Crystal  Symmetry  System  measured  Method  Remark  Result
SrRhGe$_3$  Cmmm  -  -  r2SCAN meta-GGA  -  formation enthalpy -0.52 eV per atom
Zn2In4Se7S  R3m  -  -  r2SCAN meta-GGA  -  ρ 5.70 g/cm3; E$_{compound}$ − E$_{competing}$ phases 42 meV per atom; atomization energy per atom 3.09 eV per atom
CaPbTe$_2$  I4$_1$/amd  (101) surface plane  -  r2SCAN+rVV10  -  surface energy γ 0.51 J m-2
ordered MgTe$_{0.5}$S$_{0.5}$  I-42d  -  -  r2SCAN meta-GGA  -  elastic shear modulus 17 GPa; tensile modulus 46 GPa
Tl$_2$(CN$_2$)$_3$  R-3c  -  -  HSE06 hybrid DFT  -  calculated energy gap 2.24 eV
Rh$_{15}$Pt$_8$Sn$_5$  R-3m  -  -  r2SCAN meta-GGA  -  net spin moment 0.00 μB/atom
CoNi2H  P-3m1  -  -  r2SCAN meta-GGA  -  net spin moment 0.70 μB/atom
Mo2OsAs7  I4/mmm  (211) surface  -  r2SCAN meta-GGA  on (211), with the saddle 0.26 eV below the gas  activation barrier E$_a$ for dissociative adsorption of H$_2$(g) calculated with the r2SCAN functional 0 eV
DyRuSi$_2$  Cmcm  -  -  r2SCAN meta-GGA  -  ρ 7.58 g/cm3; E$_{compound}$ − E$_{competing}$ phases 40 meV per atom; DOS(E$_F$) 0.39 per eV per atom
Ba$_3$PtO$_4$  P-1  -  -  r2SCAN meta-GGA  -  net spin moment 0.00 μB/atom
Cd$_2$SnO$_4$  Pbca  -  Cd2SnO4 (Pbam): volume = 12.51 Å³/atom (diffraction)  r2SCAN meta-GGA  -  atomic volume 13.0 A^3/atom
MgAs$_2$O$_6$  P-31m  (0001) surface plane  -  r2SCAN+rVV10  -  ionisation energy I at the semilocal level 6.67 eV; E$_{vac}$ − E$_{CBM}$ (semilocal DFT) 2.60 eV
CsTi3W4Si14N28  P-6  -  -  r2SCAN meta-GGA  -  atomic volume 13.3 A^3/atom
Cu$_3$GaS$_4$  I-42m  -  -  r2SCAN meta-GGA  -  elastic shear modulus 27 GPa; tensile modulus 72 GPa
Li3Cd2NbO6  Fddd  -  -  DD-r2SCANH with spin-orbit coupling  -  bandgap difference (lowest direct − fundamental, DD-r2SCANH) 0.00 eV
Ba$_9$Nb$_7$F$_{53}$  P1  -  -  r2SCAN meta-GGA  -  formation enthalpy -3.77 eV per atom
Fe7Pd3  P-1  -  -  r2SCAN meta-GGA  -  max. atomic moment 3.13 μB; saturation magnetisation μ_0M_s 1.89 T; magnitude of the spin polarisation of the Fermi-level density of states 64 %; energetic preference for ferromagnetism over the lowest-lying alternative ordering 26 meV per magnetic atom
Lu2Sc6N7  Fm-3m  (100) surface  -  r2SCAN meta-GGA  -  surface energy γ 1.30 J m-2
Mn2GeC  P63/mmc  -  -  r2SCAN meta-GGA  -  compression modulus 166 GPa
Mo$_{19}$FeSi$_{40}$  C222  -  -  r2SCAN meta-GGA  -  net spin moment 0.03 μB/atom
WO$_3$  P2/c  -  WO3 (P21/c): volume = 13.22 Å³/atom (diffraction)  r2SCAN meta-GGA  -  atomic volume 21.5 A^3/atom
Ga$_3$Si$_4$S$_3$  P-3m1  -  -  optB86b-vdW  -  ρ 3.23 g/cm3; E$_{compound}$ − E$_{competing}$ phases 25 meV per atom
InGa2O4F  R3m  -  -  r2SCAN+rVV10  -  formation enthalpy -1.97 eV per atom
Ge2MoN4  P-6m2  carriers: electrons  -  HSE06 with spin-orbit coupling where it matters, over all directions  -  conduction-band effective mass 0.48 mₑ
ScHf$_2$IrGe$_2$  Cmcm  (010) surface plane, slab: large  -  RPBE  -  ΔE$_{ads}$(CO) at the RPBE level -1.00 eV
hexagonal Laves phase MoBe$_2$  -  (0001) surface plane  -  r2SCAN meta-GGA  -  surface energy γ 2.97 J m-2
CsLi$_6$Ti$_{12}$B$_{32}$  P6/mmm  -  -  r2SCAN meta-GGA  -  compression modulus 91 GPa
Mg2NiCuZn2  C2/m  -  -  HSE06 hybrid DFT  -  formation enthalpy -0.21 eV per atom
VO  Cmcm  -  VO (face-centred cubic, Fm-3m): formation enthalpy = -431.8 kJ/mol (298 K)  r2SCAN+U  -  formation enthalpy -2.11 eV per atom
Zn$_{28}$PdO$_{30}$  P3  -  -  r2SCAN meta-GGA  -  ρ 5.75 g/cm3; E$_{compound}$ − E$_{competing}$ phases 46 meV per atom; atomization energy per atom 3.75 eV per atom
RuTeSe  P2$_1$3  -  -  HSE06 hybrid DFT  -  calculated min. direct gap 1.34 eV
chalcopyrite MgSiAs$_2$  I-42d  -  -  r2SCAN meta-GGA  -  net spin moment 0.00 μB/atom